Calculated properties

CsSmZnTe3 (Cmcm) by HSE06 (remark: 4f moments left out) → net moment 0.00 μB per atom
Hf₃Zr₉O₄ (R32) by r²SCAN → surface energy of the lowest termination of the easiest face 1.64 J/m², work function of the lowest termination of the easiest face 3.74 eV
Ta₄CoBe (P4/mcc), (201) face, no spin by r²SCAN → surface energy 3.02 J/m²
Nb₃Co₄B₇ (Cmcm) by r²SCAN → volume 9.2 Å³ per atom [lab value: volume 9.40 Å³/atom (diffraction)]
Ti₄TaN₄ (I4/m) by r2SCAN+rVV10 → density 7.49 g/cm³, energy above competing phases 40 meV/atom, cohesive energy 7.01 eV/atom, states at Fermi level 0.39 per eV per atom
defect chalcopyrite HgIn₂Te₄, (110) face by r2SCAN+rVV10 (remark: may be polar) → surface energy 0.48 J/m²
Ba₂Cu₂HfS₅ (C2/m), neutral vacancy on the hafnium sublattice (VHf) by r²SCAN → change of the net moment by a vacancy 2.39 μB
Na₂SrMnV₂O₈ (P2₁/c), titanium interstitial (Tiᵢ) by r2SCAN+U (remark: with one V atom pushed out of its site) → volume that one added Ti atom takes up 19.7 Å³
Sc₅SbTe₅ (C2/m) by r²SCAN → density 5.41 g/cm³, cohesive energy 4.45 eV/atom, states at Fermi level 0.42 per eV per atom
Chevrel phase HoMo₆Se₈, (112̄0) face, slab: large by RPBE → adsorption energy of OH by RPBE -0.722 eV
Ta₄GaSi (P4/mcc) by r²SCAN → elongation of the equilibrium shape 1, flatness of the equilibrium shape 1.1, share of the equilibrium shape on its main form of face 40.8 %, mean surface energy of the equilibrium shape 2.66 J/m², formation energy of a 5 nm particle -0.131 eV per atom, sphericity of the equilibrium shape 0.97
CaV₃O₅ (Cmcm) by HSE06 → computed band gap 0.75 eV
In₃GaO₆ (Ia3̄) by r²SCAN → mean surface energy of the equilibrium shape 0.97 J/m², share of the equilibrium shape on its main form of face 98 %, flatness of the equilibrium shape 1, elongation of the equilibrium shape 1, sphericity of the equilibrium shape 0.85, formation energy of a 5 nm particle -1.768 eV per atom
BaSiTeO₆ (P312), (112̄2) face by r²SCAN → surface energy 0.89 J/m²
Mg₄MnPd₁₅ (P4/mmm) by r²SCAN → volume 15.1 Å³ per atom
Sc₃GeSe₂ (Immm) by r²SCAN → density 4.90 g/cm³, energy above competing phases -19 meV/atom, cohesive energy 5.11 eV/atom, states at Fermi level 0.31 per eV per atom
Mg₃MoO₆ (R3) by r2SCAN+U → volume 10.5 Å³ per atom
ScPt2Si (Pnma) by r²SCAN → shear modulus 68 GPa, Young's modulus 181 GPa
Y2MoO6 (C2/c), interstitial Cl by the study of a defect (r2SCAN, against HSE06's band edges) → defect's formation energy in mid-gap, under the growth that favours it 3.95 eV, interstitial's formation energy in mid-gap, from its element 2.75 eV
La2Ni2Ag (Cmmm), (010) surface, no spin by r²SCAN → surface energy 0.82 J/m²
MgHfN₂ (I4₁/amd) by r2SCANh → computed band gap 1.81 eV
ErHf₃N₄ (Pm3̄m) by r²SCAN → shear modulus 178 GPa, Young's modulus 434 GPa
BiCd₂VO₆ (Cmc2₁) by r²SCAN → shear modulus 32 GPa, Young's modulus 86 GPa
LaGeSe3 (P21/c) by r2SCAN+rVV10 → net moment 0.00 μB per atom
MgB₂C₂ (Pnnm) by r2SCAN+rVV10 → energy of formation -0.23 eV per atom
CuInGeS₄ (I4̄) by r2SCAN+rVV10 → shear modulus 28 GPa, Young's modulus 70 GPa
α-zinc molybdate by HSE06 → computed band gap 5.32 eV [lab value: optical gap 3.96 eV (roughly, as the cut-off of a 2 mm thickness, at an unstated temperature, by optical transmission, on a single crystal)]
Th₃Ni₄Si₄ (Immm) by r²SCAN → net moment 0.00 μB per atom
Re₃Fe₁₃ (Amm2) by r²SCAN → bulk modulus 218 GPa
LaScSb (I4/mmm), (001) face by r²SCAN → surface energy 0.65 J/m²
Cu₂Ga₂Te₃S (C2) by HSE06 → net moment 0.00 μB per atom
Mg₄Sb₂O₉ (P1̄) by HSE06 → computed least direct gap 4.31 eV, computed band gap with spin-orbit coupling 4.21 eV